When Sr2CaZn [P4mm] is calculated with PBEsol, the K_0 is 20 GPa. We ran v2-sregTM on In3BP4 [Amm2] and found that its calculated bandgap is 0.21 eV. When CaCuSn [P4/nmm] is calculated with r2SCAN+SOC, the calculated bandgap is 0.00 eV. When ordered In0.5Al0.5Y2Zn [R-3m] is calculated with HSE06, the density of states within about 0.2 eV of the Fermi energy is 0.453 states/eV per atom. When unstrained NbCo2Al (Fm-3m) is measured, the ordered moment is 0.67 μB (for Co). We ran r2SCAN+SOC on L21 NbCo2Al (-0.8% isotropic strain within the (001) plane) and found that its density of states within about 0.2 eV of the Fermi energy is 0.211 states/eV per atom, its maximum site-projected spin moment is 1.174 μ_B and its largest single-atom μ_orb (magnitude) is 0.031 μ_B. We ran PBEsol on In7P2Sb5 [R3m] (remark: without LO-TO splitting) and found that its highest-frequency Γ mode without LO–TO splitting is 298 1/cm. When In4P3Bi [P-43m] is calculated with GFN1-xTB (tight binding), the lowest q = 0 optical phonon frequency ν_opt (minus sign if imaginary) is 35.85 1/cm. When K2AlTlI6 [R3] is calculated with r2SCAN (remark: without LO-TO splitting), the highest-frequency Γ mode without LO–TO splitting is 210 1/cm. We ran optPBE-vdW on Ba3SnO [Imma] and found that its ΔE_f is -1.58 eV/atom. When YTiAu2Ge2 [P3m1] is calculated with MACE-MPA-0 (machine-learned potential), the elastic tensor component C44 is 50.08 GPa, the Hill-averaged Poisson ratio is 0.316, the longitudinal sound speed in the polycrystalline material is 3.849 km/s, the transverse wave speed c_T in a polycrystalline solid is 1.995 km/s and the Debye temperature derived from elastic moduli is 247.3 K. When YGaCu2Te4 [P2/m] is calculated with r2SCAN, the lowest q = 0 optical phonon frequency ν_opt (minus sign if imaginary) is -50.23 1/cm. We ran r2SCAN+SOC on ordered Mg0.25Zn0.75Se0.5Te0.5 [Pm] (remark: doubtful: it includes the strain energy of another functional's geometry) and found that its ΔE_f is -0.82 eV/atom.